Simulation summary

1. BiAsSeTe₂ (space group R3m), P substituting for Se, 25% P doping: PBE+D3(BJ) lattice constant a 4.081 Å, lattice constant c 28.59 Å, mean distance from the doped site to its 6 nearest neighbours 2.825 Å, change in volume per atom -2.619 %
2. LiRuIn₂ (space group Fm3̄m): PBEsol lattice constant a 6.426 Å [measured: a = 6.439 Å (diffraction)]
3. HfSnS4 (space group C2/m): PBE+D3(BJ) lattice constant a 13.12 Å, lattice constant b 3.624 Å, lattice constant c 6.358 Å, density 5.285 g/cm³, mean distance to the nearest neighbour 2.549 Å, β of the conventional cell 117.8 °
4. BeGeAs2 (space group Cm): PBE lattice constant a 6.700 Å, lattice constant b 3.868 Å, lattice constant c 6.687 Å, density 4.706 g/cm³, mean distance to the nearest neighbour 2.325 Å, mean distance from As to its 4 nearest neighbours 2.384 Å
5. Ga2SeS (space group Pmn21): PBE lattice constant a 3.797 Å, lattice constant b 5.800 Å, lattice constant c 9.285 Å, density 4.068 g/cm³, mean distance to the nearest neighbour 2.384 Å, mean distance from Se to its 3 nearest neighbours 2.477 Å
6. half-Heusler ZrPdSn: r2SCAN lattice constant a 6.357 Å [measured: a = 6.321 Å (diffraction)]
7. Cu2Sb-type Fe₂As: PBE lattice constant a 3.671 Å, lattice constant c 5.785 Å [measured: a = 3.634, c = 5.985 Å (Cu2Sb type)]
8. InGaO₃ (space group R3c): PBEsol lattice constant a 5.262 Å, lattice constant c 13.79 Å
9. Zn5S4Se (space group R3m), Li substituting for Zn (site 2 of 5), 20% Li: PBE lattice constant a 3.807 Å, lattice constant c 49.55 Å, mean distance from the doped site to its 4 nearest neighbours 2.540 Å, change in volume per atom -0.131 %
10. GaAlO3 (space group R-3), Zn substituting for Al, 25% Zn: PBE lattice constant a 4.976 Å, lattice constant c 13.49 Å, mean distance from the doped site to its 6 nearest neighbours 2.070 Å, change in volume per atom 2.634 %
11. ordered SnS₁.₅Se₀.₅ (space group P3m1), Br substituting for S (site 3 of 3), 1/12 substitution: PBE+D3(BJ) lattice constant a 3.732 Å, lattice constant c 11.89 Å, mean distance from the doped site to its 3 nearest neighbours 2.878 Å, change in volume per atom 2.781 %
12. scheelite-type HfGeO₄: PBEsol lattice constant a 4.867 Å, lattice constant c 10.48 Å [measured: a = 4.849 Å (scheelite, X-ray diffraction)]
13. Si₆C₅Ge (space group P1): PBEsol lattice constant a 3.146 Å, lattice constant b 5.280 Å, lattice constant c 8.608 Å
14. In₂AlSb₃ (space group I4̄m2), Co substituting for Al, 1/5 substitution: PBE lattice constant a 4.576 Å, lattice constant c 19.30 Å, mean distance from the doped site to its 4 nearest neighbours 2.547 Å, change in volume per atom -1.997 %
15. YSc₃InN₅ (space group R3m), O substituting for N (site 4 of 5), 1/15 substitution: r2SCAN lattice constant a 3.274 Å, lattice constant c 39.74 Å, mean distance from the doped site to its 6 nearest neighbours 2.339 Å, change in volume per atom -0.260 %
16. NbMoS3Se (space group P3m1): r2SCAN+D3(BJ) lattice constant a 3.280 Å, lattice constant c 12.43 Å